First-principles data

Cu9In4 [P-43m], at 5 GPa / DFT-r2SCAN / volume 13.9 Å³ per atom
WV2O6 [C2] / DFT-PBEsol (remark: not the ground state) / volume 20.0 Å³ per atom [expt.: WV2O6 (P42/mnm): volume 10.55 Å³/atom (diffraction)]
Cr4PdAlS8 [F-43m], spins parallel / DFT-r2SCAN / volume 17.9 Å³ per atom
Ti2FeAuCo2Al2 [P-4m2], ε_biax = +0.75% in the (001) plane / SevenNet-l3i5 (machine-learned potential) (remark: doubtful: it relaxed to a cell whose proportions differ from the given one's by over 8%) / volume 13.4 Å³ per atom
AuIn2SnBi [P3m1], ε_biax = +1.5% in the (0001) plane / PET-OMat-S (machine-learned potential) / volume 28.7 Å³ per atom
ordered Sn0.5Si0.5Pb3 [Amm2] / DFT-PBEsol / volume 27.9 Å³ per atom
CuZrF6 [P-3] / DFT-PBEsol / volume 15.0 Å³ per atom
ordered CaHf0.5Ti0.5O3 [P4/mcc] / DFT-r2SCAN / volume 12.1 Å³ per atom
La5AgSe8 [I-4] / BEEF-vdW / volume 27.3 Å³ per atom
Ti6AlInN2 [P4/mmm] / DFT-r2SCAN / volume 14.3 Å³ per atom
BaAg2P2 [I4/mmm] / DFT-r2SCAN / volume 21.3 Å³ per atom
Sc2Co3Ir3B4 [P6/mmm] / DFT-r2SCAN / volume 11.7 Å³ per atom
Sc2Ti3N4 [P-3m1], ε_biax = -1% in the (0001) plane / MACE-MPA-0 (machine-learned potential) / volume 11.2 Å³ per atom
Pd2CuSn [P4/mmm], under 2 GPa / optB88-vdW / volume 16.1 Å³ per atom
TiPdGe [Pnma], under 10 GPa / OFR2 / volume 14.5 Å³ per atom [expt.: TiPdGe (P-62m) at ambient pressure: volume 15.52 Å³/atom (293 K, diffraction)]
Ta2WGe2 [P4/mbm], +3% biaxial strain in the (001) plane / r2SCAN+SOC / volume 16.5 Å³ per atom
orthorhombic MnAl6, -1.5% [001] uniaxial strain / DFT-PBEsol / volume 14.9 Å³ per atom
BaScRhO6 [P312] / DFT-r2SCAN / volume 15.5 Å³ per atom
Cr [Im-3m] / DFT (LDA) / volume 10.9 Å³ per atom [expt.: volume 11.99 Å³/atom (diffraction)]
Kr [P63/mmc] / optB86b-vdW / volume 45.0 Å³ per atom
PbH3BrClF [Pnma] / rVV10 / volume 20.3 Å³ per atom
CrMn2I6 [C2/m] / r2SCAN+rVV10 / volume 33.5 Å³ per atom
AlIn2Se3 [P1] / HSE06+D3 / volume 28.4 Å³ per atom
SnH7N3O3 [P21/c] / DFT (LDA) / volume 9.8 Å³ per atom